{"formula": "hexagonal HfNi7", "sg": "P-6m2, No. 187", "xc": "r2SCAN", "electronic density of states near the Fermi level (within about 0.2 eV) [states/eV per atom]": 1.332, "spin polarization near the Fermi level [%]": -72.00, "maximum spin magnetic moment on a single atom [μ_B]": 0.684}
{"formula": "HT-TiPtGe", "case": "+3% shear strain between [001] and [100]", "xc": "TM", "remark": "doubtful: the average over energy may be far from the value at the Fermi level itself, and can even change the other way", "electronic density of states near the Fermi level (within about 0.4 eV) [states/eV per atom]": 0.451}
{"formula": "Hf2TiCrN4", "sg": "Pmm2", "case": "+1.6% biaxial strain in the (100) plane, other dimensions held", "xc": "SevenNet-l3i5 (machine-learned potential)", "total energy per atom referenced to zero strain [meV per atom]": 8.554, "average of the two in-plane principal stresses (tension taken as positive) [GPa]": 7.744}
{"formula": "trigonal Ba3Nb2ZrO9", "sg": "P-3m1, No. 164", "xc": "PBEsol", "V/N [Å3/atom]": 14}
{"formula": "Fe2P2O7", "sg": "P21/c", "xc": "PBEsol", "maximum spin magnetic moment on a single atom [μ_B]": 3.607}
{"formula": "La2GeBr2", "sg": "P-3m1", "xc": "r2SCAN+D3(BJ)", "ΔEf [eV atom⁻¹]": -1.9}
{"formula": "hexagonal Cs6AgAuS2", "sg": "P-6m2, No. 187", "xc": "PBEsol", "directionally averaged hole effective mass (harmonic mean) [mₑ]": 3.228}
{"formula": "rhombohedral AgIn2Cl7", "sg": "R-3m, No. 166", "xc": "CAM-B3LYP", "calculated Eg^dir [eV]": 4.687}
{"formula": "tetragonal TiCoIrPt", "sg": "P4222, No. 93", "xc": "PET-OMat-S (machine-learned potential)", "softest optical mode frequency at q = 0 (negative if unstable) [1/cm]": -104.7}
{"formula": "monoclinic Ta2IrNi8", "sg": "C2/m, No. 12", "case": "-0.75% biaxial strain in the (001) plane", "xc": "r2SCAN", "longest Ni bond length in the first coordination shell [angstrom]": 2.658, "out-of-plane strain normal to (001) [%]": 0.776}
{"formula": "cubic Mn3Si", "sg": "Pm-3n, No. 223", "xc": "MS-B86bl", "remark": "doubtful", "V/N [Å3/atom]": 11, "experiment": "Mn3Si (Fm-3m): volume = 11.71 Å³/atom (diffraction)"}
{"formula": "tetragonal AgCu2SnSe4", "sg": "I-42m, No. 121", "xc": "SCAN+rVV10", "electronic density of states near the Fermi level (within about 0.2 eV) [states/eV per atom]": 0.562}
{"formula": "rhombohedral Ta7Li6", "sg": "R-3m, No. 166", "xc": "PBEsol", "electronic density of states near the Fermi level (within about 0.4 eV) [states/eV per atom]": 0.786}
{"formula": "Ba3Tb2O5Cl2", "sg": "I4/mmm", "case": "+2.4% biaxial strain in the (110) plane", "xc": "HSEsol", "magnetic moment per atom [μB/atom]": 1.0}
{"formula": "orthorhombic PbAu2SiSe4", "sg": "I222, No. 23", "xc": "MACE-MPA-0 (machine-learned potential)", "ΔEf [eV atom⁻¹]": -0.3}
{"formula": "rhombohedral In5N4P", "sg": "R3m, No. 160", "case": "-1% uniaxial strain along [11-20]", "xc": "PBEsol", "V/N [Å3/atom]": 17}
{"formula": "orthorhombic Sr2AuZn3", "sg": "Imm2, No. 44", "xc": "MS-PBEl", "electronic density of states near the Fermi level (within about 0.2 eV) [states/eV per atom]": 0.632}
{"formula": "Zr3NbAl2C2", "sg": "P3m1", "xc": "HSE06", "remark": "doubtful: it includes the strain energy of another functional's geometry", "ΔEf [eV atom⁻¹]": -0.8}
{"formula": "rhombohedral Pd6Se", "sg": "R-3m, No. 166", "xc": "SevenNet-0 (machine-learned potential)", "ΔEf [eV atom⁻¹]": 0.0}
{"formula": "tetragonal NbRu5Al4", "sg": "P4/mmm, No. 123", "case": "at 6 GPa", "xc": "HSE06", "electronic density of states near the Fermi level (within about 0.2 eV) [states/eV per atom]": 0.329}
{"formula": "orthorhombic Ga4AlN2As3", "sg": "Imm2, No. 44", "xc": "PET-MAD-S 1.6 (machine-learned potential)", "θD from elastic constants [K]": 420.5}
{"formula": "YTiTa2O8", "sg": "I-4", "xc": "HSE06", "calculated density [g/cm³]": 7.662, "average nearest-neighbor distance [angstrom]": 1.945, "lattice parameter a [angstrom]": 5.078, "lattice parameter c [angstrom]": 10.54, "Ti-site bond length averaged over the 8 nearest neighbours [angstrom]": 2.218}
{"formula": "V2WO8", "sg": "Cmm2", "case": "+0.5% biaxial strain in the (001) plane", "xc": "AM05", "calculated E_gap [eV]": 0.8}
{"formula": "Ti5Ir3Ga2", "sg": "P3m1", "case": "on the lattice of Ti5Cu3Ga2", "xc": "PBEsol", "electronic density of states near the Fermi level (within about 0.2 eV) [states/eV per atom]": 1.012}